ZrTa2C3 (P-3m1), (11-20) surface, 9.6 Å film | r²SCAN | surface energy γ 3.46 J/m^2
hexagonal Ca4Sb2Se (P-6m2, #187), (11-20) surface plane, 7.4 Å film | PBEsol | electron affinity (EA) 3.00 eV
Ga2AlP3 (Imm2), (100) surface, 7.7 Å film | SCAN | calculated direct gap Eg,dir 1.793 eV
A15 Ti3Ir | PBEsol | length of lattice vector a 4.951 Å [measured: a = 5 Å (A15)]
monoclinic In2SeS (Cm, #8) | PET-OMAD-S+D3(BJ) (machine-learned potential) | ΔHf -0.51 eV atom⁻¹
9R-zinc sulphide, (11-20) surface plane, 7.5 Å film | LDA | electron affinity (EA) 3.69 eV [measured: ZnS (phase not stated): electron affinity 3.9 eV (300 K)]
rhombohedral InGaSe2 (R3m, #160), sheet, 1 layer | LDA | reciprocal of the direction-averaged inverse hole effective mass 3.441 m_e
rutile-type ruthenium(IV) oxide, (1 0 0) surface plane, 6.7 Å film | PBEsol | surface energy γ 1.69 J/m^2
silicon dioxide, (110) film, about 12 Å thick, with Se for the outermost O | HSE06@PBE | calculated direct gap Eg,dir 3.874 eV
monoclinic Ga4SeS3 (Cm, #8), sheet, 3 layers | r2SCAN+rVV10 | me* 0.25 m_e
vacancy-ordered double perovskite cesium hexachloroplumbate(IV) (Fm-3m, #225), (1 1 1) surface plane, 12.5 Å film | PBE | calculated direct gap Eg,dir 1.536 eV
L11 CoPt (R-3m) | SevenNet-0 (machine-learned potential) | atomic volume 13.7 Å3/atom [measured: CoPt (P4/mmm): volume 13.34 Å³/atom (diffraction)]
trigonal CdZnSeTe (P3m1, #156), P(Te) (site 3 of 3), 1 in 9 | PBE | calculated largest spacing between adjacent energy levels near the Fermi level 0.204 eV | calculated E_LUMO − E_HOMO 0.000 eV
WMo7N8 (Pmm2) | r²SCAN | length of lattice vector a 2.846 Å | cell length b 11.42 Å | lattice parameter c 4.929 Å
AlB3P4, sheet | PET-OMAD-S+D3(BJ) (machine-learned potential) | in-plane ⟨Y2D⟩ 98.90 N/m
LiAg2Cd, (110) film, about 9 Å thick | rev-vdW-DF2 | work function 3.94 eV